{"formula": "Mn2Al", "sg": "I4/mmm", "case": "-1% biaxial strain in the (110) plane", "xc": "PBEsol+DMFT", "calculated band gap [eV]": 0.0}
{"formula": "Co2NiCuAl4", "sg": "Pmm2", "xc": "OFR2", "density of states N(E) averaged over approximately EF ± 0.2 eV [states/eV per atom]": 0.377}
{"formula": "BiFeO3", "sg": "R-3c", "xc": "r2SCAN", "largest on-site spin moment [Bohr magnetons]": 4.148, "median photon energy hν for optical transitions [eV]": 4.637, "measured": "BiFeO3 (R3c): ordered moment 3.75 μB (for Fe)"}
{"formula": "Rb2CaCl2Br2", "sg": "I4/mmm", "xc": "r2SCAN", "remark": "without LO-TO splitting", "highest optical phonon frequency at Γ [cm⁻¹]": 304}
{"formula": "rhombohedral W2Co3Ni3", "sg": "R32", "case": "+1.5% (0001) biaxial strain", "xc": "MACE-MPA-0 (machine-learned potential)", "V/N [Å³ per atom]": 12}
{"formula": "tetragonal La2Ni2SnSiAs2", "sg": "P4mm", "xc": "PET-OMat-S (machine-learned potential)", "B0 [GPa]": 73}
{"formula": "tetragonal CoFe2Zn", "sg": "P4mm", "xc": "HSE06", "remark": "doubtful", "heat of formation [eV atom⁻¹]": -0.1}
{"formula": "trigonal Cr2MoS2Se4", "sg": "P3m1", "xc": "vdW-DF-cx", "remark": "doubtful: it includes the strain energy of another functional's geometry", "heat of formation [eV atom⁻¹]": -0.7}
{"formula": "monoclinic Cd2Al3GaTe8", "sg": "C2", "xc": "PBEsol", "electron effective mass [m0]": 0.40}
{"formula": "rhombohedral Mg2Zn2S3Te", "sg": "R3m", "case": "keeping the Mg2Cd2S3Te lattice", "xc": "MACE-MPA-0+D3(BJ) (machine-learned potential)", "B0 [GPa]": 28}
{"formula": "hexagonal InB2N3", "sg": "P6_3/m", "case": "external pressure of 3 GPa", "xc": "rVV10", "calculated band gap [eV]": 1.8}
{"formula": "cubic LiLuPtGe", "sg": "F-43m", "xc": "PBEsol", "density [g/cm^3]": 11.53, "mean NN distance [Å]": 2.761, "lattice parameter a [Å]": 6.375, "mean distance d_avg of the 8 nearest atoms from the Pt site [Å]": 2.761}
{"formula": "monoclinic GeCl3F3Si", "sg": "C2/m", "case": "external pressure of 4 GPa", "xc": "r2SCAN+D3(BJ)", "harmonic mean of the directional hole effective masses [m0]": 1.266}
{"formula": "trigonal CaPb2Te3", "sg": "P-3m1", "xc": "PBEsol", "remark": "without LO-TO splitting", "highest optical phonon frequency at Γ [cm⁻¹]": 181}
{"formula": "monoclinic NbMo2Mn6Si3", "sg": "C2/m", "xc": "HISS", "calculated band gap [eV]": 0.0}
{"formula": "rhombohedral Ca2Ir3Pb", "sg": "R-3m", "xc": "MACE-MPA-0 (machine-learned potential)", "C44 [GPa]": 32.27, "isotropic Poisson ratio (VRH)": 0.359, "speed of sound (longitudinal, polycrystalline) [km/s]": 3.692, "transverse sound velocity vt of the polycrystalline aggregate [km/s]": 1.731, "Debye temperature derived from elastic moduli [K]": 213.6}
{"formula": "trigonal MgCdHg2Se4", "sg": "P3m1", "case": "P3m1 configuration, 30% heteroatomic pairs", "xc": "PET-OMat-S (machine-learned potential)", "Voigt–Reuss–Hill shear modulus [GPa]": 14.93, "Young's modulus (Voigt–Reuss–Hill average) [GPa]": 40.17, "C11 [GPa]": 64.72, "C12 [GPa]": 36.42, "C13 [GPa]": 29.32, "C33 [GPa]": 69.60}
{"formula": "Ir2Rh4Al3Cd3", "sg": "Pmmm", "xc": "HSE06", "V/N [Å³ per atom]": 15}
{"formula": "Li4Si2S5O", "sg": "Cm", "xc": "SevenNet-0 (machine-learned potential)", "heat of formation [eV atom⁻¹]": -1.2}
{"formula": "orthorhombic Co2Zn2SnSi", "sg": "Amm2", "xc": "r2SCAN", "heat of formation [eV atom⁻¹]": 0.0}
{"formula": "rokühnite (H4FeO2Cl2)", "case": "+3% axial strain along [001] at fixed cross-section", "xc": "B3LYP", "magnetic moment [μ_B/atom]": 0.4, "measured": "unstrained H4FeO2Cl2 (C2/m): saturation moment per atom 0.4722 μB (in a saturating field, 4 K, static-field magnetization)"}
{"formula": "monoclinic MgCd2Te3", "sg": "C2", "case": "applied [100]–[010] shear of +4.5%", "xc": "PBEsol", "mean NN distance [Å]": 2.818, "shortest Te nearest-neighbour distance [Å]": 2.804, "longest Te bond length in the first coordination shell [Å]": 2.849}
{"formula": "L10 CoPt", "sg": "P4/mmm", "xc": "LDA", "magnetic moment [μ_B/atom]": 1.0, "measured": "net moment 1.2 μB/atom"}
{"formula": "monoclinic Ti4PtS10", "sg": "C2/m", "xc": "optB88-vdW", "remark": "doubtful: it includes the strain energy of another functional's geometry", "heat of formation [eV atom⁻¹]": -1.4}
{"formula": "tetragonal Fe5Pt4Ni", "sg": "P4/mmm", "xc": "PBEsol", "V/N [Å³ per atom]": 13}
{"formula": "trigonal GaAlPAs", "sg": "P3m1", "case": "ε_biax = +3% in the (0001) plane, all other strains zero", "xc": "PBEsol+D3(BJ)", "harmonic mean of the directional hole effective masses [m0]": 0.199, "energy relative to the unstrained structure [meV per atom]": 22.75, "mean in-plane normal stress in the tension-positive convention [GPa]": 5.446}
{"formula": "orthorhombic VNiSi", "sg": "Pnma", "case": "+1.2% strain applied along the [001] axis", "xc": "r2SCAN", "V/N [Å³ per atom]": 12}
{"formula": "orthorhombic TaNiSi3", "sg": "Cmmm", "case": "keeping the HfNiSi3 lattice", "xc": "r2SCAN", "mean NN distance [Å]": 2.279, "mean distance d_avg of the 14 nearest atoms from the Ta site [Å]": 2.961}
{"formula": "monoclinic InAl3N4", "sg": "Pm", "case": "+2% (001) biaxial strain", "xc": "PBEsol", "remark": "without LO-TO splitting", "highest optical phonon frequency at Γ [cm⁻¹]": 744}
{"formula": "SrSbS4", "sg": "P-1", "case": "+3% biaxial strain in the (001) plane, other dimensions held", "xc": "HSE06", "calculated minimum vertical band gap [eV]": 1.934}
{"formula": "15R-ZnS", "sg": "R3m", "xc": "vdW-DF-cx", "calculated band gap [eV]": 2.4, "measured": "ZnS (phase not stated): band gap 3.7 eV (298 K)"}
{"formula": "tetragonal Ti2FeIr", "sg": "P4/mmm", "xc": "rSCAN", "magnetic moment [μ_B/atom]": 0.2}